{"formula": "monoclinic GaAlAsP", "sg": "Pm, #6", "case": "-1.5% uniaxial strain along [010]", "xc": "GGA-PBEsol", "lattice constant a [Å]": 5.600, "lattice constant b [Å]": 3.874, "lattice constant c [Å]": 7.868, "density [g/cm³]": 3.942, "mean distance to the nearest neighbour [Å]": 2.385, "shortest distance from As to its first shell of neighbours [Å]": 2.424}
{"formula": "rhombohedral Sb", "sg": "R-3m", "case": "-0.75% uniaxial strain along [1-100]", "experiment": "unstrained Sb (rhombohedral beta-phase (grey arsenic type), R-3m): highest zone-centre phonon = 149.2 cm⁻¹ (Raman spectroscopy)", "xc": "SevenNet-l3i5 (machine-learned potential)", "remark": "without LO-TO splitting", "highest zone-center phonon [cm-1]": 151}
{"formula": "AuBiPI", "sg": "R3m", "xc": "GGA-PBEsol", "formation energy [eV/atom]": -0.10}
{"formula": "monoclinic Mg2Cd2ZnHgTe6", "sg": "C2, #5", "case": "-0.5% biaxial strain in the (100) plane", "xc": "PBE+D3(BJ)", "electron effective mass [m_e]": 0.07}
{"formula": "tetragonal ScTaO4", "sg": "P-4m2, #115", "xc": "GGA-PBE", "density [g/cm³]": 7.448, "mean distance to the nearest neighbour [Å]": 2.024, "lattice constant a [Å]": 3.516, "lattice constant c [Å]": 5.228, "mean distance from the Sc site to its 4 nearest neighbours [Å]": 2.062}
{"formula": "monoclinic ordered Sc0.8In0.2N", "sg": "C2/m, #12", "case": "-1.5% uniaxial strain along [010]", "xc": "r²SCAN", "electron effective mass [m_e]": 0.40}
{"formula": "orthorhombic ordered Mg0.75Zn0.25O", "sg": "Cmmm, #65", "xc": "WC", "formation energy [eV/atom]": -2.64}
{"formula": "rhombohedral B5N4P", "sg": "R3m, #160", "xc": "PET-MAD-S 1.6 (machine-learned potential)", "lowest optical phonon at the zone centre (negative if imaginary) [cm⁻¹]": 217.4}
{"formula": "wurtzite GaP", "sg": "P6_3mc, #186", "case": "+1.6% biaxial strain in the (10-10) plane", "experiment": "unstrained GaP (zincblende, F-43m): electron mass = 0.35 m_e", "xc": "GGA-PBE", "remark": "doubtful: the result may have an error that comes from the set-up or the analysis", "electron effective mass [m_e]": 0.12}
{"formula": "hexagonal CoAg2Cu", "sg": "P-6m2, #187", "case": "+1% biaxial strain in the (0001) plane, other dimensions held", "xc": "r²SCAN", "magnetic moment [μB/atom]": 0.51}
{"formula": "orthorhombic Pt2NiAg2Cu7", "sg": "Pmmm, #47", "case": "at 16 GPa", "xc": "GGA-PBEsol", "remark": "doubtful: the average over energy may be far from the value at the Fermi level itself, and can even change the other way", "density of states within about 0.4 eV of the Fermi level [states/eV per atom]": 0.439}
{"formula": "monoclinic In6P5As", "sg": "Cm, #8", "xc": "MACE-MPA-0 (machine-learned potential)", "formation energy [eV/atom]": -0.12}
{"formula": "trigonal HfW2Mo3N6", "sg": "P-3m1, #164", "case": "at 8 GPa", "xc": "GGA-PBE", "density of states within about 0.4 eV of the Fermi level [states/eV per atom]": 0.385}
{"formula": "C54 TiSi2", "sg": "Fddd", "case": "-0.75% uniaxial strain along [100]", "xc": "GGA-PBEsol", "density of states within about 0.2 eV of the Fermi level [states/eV per atom]": 0.380}
{"formula": "monoclinic ordered Mg0.5Zn0.5O", "sg": "C2/m, #12", "xc": "r²SCAN", "volume [Å³/atom]": 9.5}
{"formula": "cubic RuCo", "sg": "Pm-3m, #221", "xc": "GGA-PBE", "magnetic moment [μB/atom]": 0.78}
{"formula": "hexagonal SbBN2", "sg": "P-62m, #189", "xc": "r²SCAN", "remark": "doubtful: it includes the strain energy of another functional's geometry", "formation energy [eV/atom]": 0.42}
{"formula": "trigonal Ga5AlN4As2", "sg": "P3m1, #156", "xc": "r²SCAN", "formation energy [eV/atom]": -0.33}
{"formula": "trigonal TiHf2C2N", "sg": "P3m1, #156", "xc": "MACE-MPA-0 (machine-learned potential)", "lowest optical phonon at the zone centre (negative if imaginary) [cm⁻¹]": 108.8}
{"formula": "Pd", "experiment": "C44 = 71.2 GPa (single crystal), Poisson's ratio = 0.39 (fcc, 298 K, annealed), longitudinal speed of sound = 4.68 km/s (polycrystal), transverse speed of sound = 1900 m/s (fcc), Debye temperature = 270 K (fcc)", "xc": "GGA-PBE", "elastic constant C44 [GPa]": 64.72, "Poisson's ratio (Hill average)": 0.383, "longitudinal speed of sound in a polycrystal [km/s]": 4.436, "transverse speed of sound in a polycrystal [km/s]": 1.934, "elastic Debye temperature [K]": 262.1}
{"formula": "tetragonal MgTiO3", "sg": "I4/mcm, #140", "experiment": "MgTiO3 (R-3): formation enthalpy = -1573.6 kJ/mol, or -3.2619 eV/atom", "xc": "r²SCAN", "remark": "doubtful: it includes the strain energy of another functional's geometry", "formation energy [eV/atom]": -3.01}
{"formula": "In2AlP3", "sg": "P3m1", "xc": "r²SCAN", "calculated smallest direct gap [eV]": 1.692}
{"formula": "tetragonal Fe2CoPt", "sg": "P4mm, #99", "xc": "RPBE", "density of states within about 0.4 eV of the Fermi level [states/eV per atom]": 0.778, "spin polarisation near the Fermi level [%]": -49.96, "largest spin moment on one atom [μB]": 2.934}
{"formula": "Al4Sb3P", "sg": "P-43m", "case": "-3% biaxial strain in the (001) plane", "xc": "HSE06@PBE", "calculated smallest direct gap [eV]": 1.261}